Computed values

Formula; Symmetry; System; Functional; Remark; Result; measured
HgTl2SnI4; C2/m; -; PBEsol; -; volume 36.8 Å³/atom; -
V10CuAg; C2/m; -; r²SCAN; -; volume 13.4 Å³/atom; -
Ti3Ir2Pt; P4/mmm; (001) biaxial strain, ε = +2.4%; mBEEF; -; calculated band gap 0.00 eV; -
NaLiCdSnS3Se; P1; -; HSE06; -; "highest zone-centre vibration of the computed cell 343.5 cm⁻¹; energy of mixing from Li2CdSnS3Se and Na2CdSnS3Se in the Cm structure 9.836 meV/atom"; -
MnP-type NiSi; Pnma; -1% uniaxial strain along [100]; HSE06; -; calculated band gap 0.00 eV; unstrained NiSi (Pnma): band gap 0 eV (a metal, no gap)
zinc-blende BeSe; -; -; HSE06; -; volume 17.0 Å³/atom; -
Ta2Ru3VN6; P-6m2; -; r²SCAN; -; density of states within about 0.4 eV of the Fermi level 0.735 states/eV per atom; -
CaRuO4; I41/a; +1% biaxial strain in the (001) plane; HSE06; -; calculated band gap 2.06 eV; -
BaAg2PtSi; I4mm; -; r²SCAN; -; volume 22.1 Å³/atom; -
HfTiMoPd; P4mm; -; HSE06; -; volume 16.9 Å³/atom; -
hexagonal CdTe; -; -1% [0001] uniaxial strain; CHGNet 0.3.0 (machine-learned potential); -; "energy relative to the unstrained cell 0.206 meV/atom; uniaxial stress, positive in tension -0.175 GPa"; -
SnPt3S8; P-3m1; -; MVS; doubtful; mean electron effective mass 0.60 m_e; -